Task: estimate the r²SCAN+D4 with independent particles and r²SCAN+D4's gap, where absorption reaches 1 per μm result for antimony selenoiodide (#12) (gap: own, wavelength: 589, thickness: 500) (remark: by direct transitions alone, 0.29 eV above the indirect gap).
Answer: photon energy at which the absorption coefficient reaches 1 μm⁻¹ 1.71 eV

Q: What does r²SCAN+rVV10 give for TiRuSi (#62)?
A: The volume per atom is 14 Å3/atom.
Experimentally, TiRuSi (Ima2) has a volume of 14.16 Å³/atom (diffraction).

Task: estimate the r²SCAN+U result for LiMnBr3 (#148).
Answer: volumetric mass density 4.02 g cm⁻³ and decomposition energy ΔE_d (compound minus competing phases) 25 meV atom⁻¹

Task: estimate the HSE06 result for Cs2TlIrBr6 (#225).
Answer: computed direct gap E_g^dir 2.85 eV and computed energy gap including spin-orbit interaction 2.33 eV

Task: estimate the r2SCAN result for Ni3SbH (#221).
Answer: volume per atom 10 Å3/atom

Task: estimate the r2SCAN result for potassium triselenide (#36).
Answer: r2SCAN high-frequency relative permittivity 5.76

Task: estimate the HSE06 result for BaCuAs (P63/mmc).
Answer: computed bandgap 0.2 eV

Task: estimate the r2SCAN result for Rh4As3Te5 (#146).
Answer: formation energy per atom -0.5 eV/atom

Task: estimate the r²SCAN+rVV10 result for TlCa2SbTe4 (#11).
Answer: total magnetic moment per atom 0.0 μ_B/atom

Task: estimate the r2SCAN result for ordered Ba1.5Sr0.5NF (#8).
Answer: volumetric mass density 5.37 g cm⁻³, decomposition energy ΔE_d (compound minus competing phases) 4 meV atom⁻¹ and cohesive energy of the solid 4.39 eV/atom

Q: What does r²SCAN+rVV10 give for B2SO6 (#43)?
A: The volume per atom is 10 Å3/atom.

Task: estimate the PBEsol result for LaAlGeH (#129).
Answer: intrinsic (phonon-limited) resistivity along the easy transport direction at 300 K 31.22 μΩ-cm, resistivity anisotropy ρ_max/ρ_min 1.26, phonon-limited electrical resistivity at 77 K from the Ziman formula 7.05 μΩ-cm, phonon-limited TCR at 300 K 0.36 % per K, electron mean free time in the Drude model at 300 K 7.6 fs and PBEsol plasma energy 4.21 eV

Task: estimate the r²SCAN+rVV10 result for Li4In2H (#65).
Answer: computed bandgap 0.0 eV

Q: What does r2SCAN give for SrGaSbO (#186)?
A: The formation energy per atom is -1.6 eV/atom.

Q: What does r²SCAN, for the best-conducting or the mean polarisation give for Mg2Tl (Pnma)?
A: The ħω_p of the lowest plasmon (most conductive polarisation or polarisation average) is 10.89 eV.

Task: estimate the PBEsol result for Ir2TaGa (#139).
Answer: total magnetic moment per atom 0.0 μ_B/atom

Q: What does HSE06 give for In3AsTe2I2 (#156)?
A: The computed bandgap is 1.2 eV.

Task: estimate the HSE06+D3 result for Sr3Pb5TeBr14 (#8).
Answer: computed bandgap 3.0 eV

Q: What does r2SCAN give for Be2PdS3 (P-4m2) (temperature: 300)?
A: The four-phonon (4ph) share of scattering among the phonons responsible for heat transport at 300 K from the Peierls–Boltzmann equation in r2SCAN is 6 % and the Λ_50 at 300 K (phonon BTE, r2SCAN) is 90.3 nm.

Q: What does HSE06 give for LiGaSi2N4 (Pc)?
A: The computed direct gap E_g^dir is 5.58 eV.

Task: estimate the HSE06 result for rhombohedral vanadium(III) oxide.
Answer: computed bandgap 1.6 eV
In the lab, V2O3 (phase not stated) shows a band gap of 0.6 eV (approximate, insulating phase below about 150 K).

Task: estimate the r2SCAN result for SrPdH2 (P4/mbm).
Answer: formation energy per atom -0.6 eV/atom

Q: What does r2SCAN give for CsTc2As2 (#139)?
A: The formation energy per atom is -0.4 eV/atom.

Task: estimate the PBEsol result for LaZn4Ga (P-6m2).
Answer: total magnetic moment per atom 0.0 μ_B/atom